Computed values

When NiSO4 (Cmcm, no. 63) is calculated with DFT-r2SCAN, the volume is 10.6 Å³ per atom. Experimentally, NiSO4 (Cmcm) has a volume of 10.68 Å³/atom (diffraction).